When BaSnO3 (Pm-3m) is measured, the volume is 13.87 Å³/atom (diffraction). When cubic BaSnO3 is calculated with r2SCAN meta-GGA, the volume is 14.1 Å³ per atom.
When La3Ti2N3O4 (space group Immm) is calculated with DFT (PBE), the volume is 13.5 Å³ per atom.
When RuNiCu (space group Fmm2) is calculated with PET-OMAD-S (machine-learned potential), the volume is 12.0 Å³ per atom.
When chalcopyrite ZnSnP2 (space group I-42d) is calculated with WC, the volume is 22.3 Å³ per atom.
When LuF3 (space group P-3c1) (+1.2% uniaxial strain along [0001]) is calculated with MACE-MPA-0 (machine-learned potential), the volume is 11.0 Å³ per atom.
When La2ScAl3O9 (space group Cmmm) is calculated with MACE-MPA-0 (machine-learned potential), the volume is 10.6 Å³ per atom.
We ran PET-OMat-S (machine-learned potential) on GdYN2 (space group P-6m2) and found that its volume is 17.7 Å³ per atom.
When ZrTaTi2Si4 (space group Pmmm) (at 6 GPa) is calculated with PET-OMat-S (machine-learned potential), the volume is 15.3 Å³ per atom.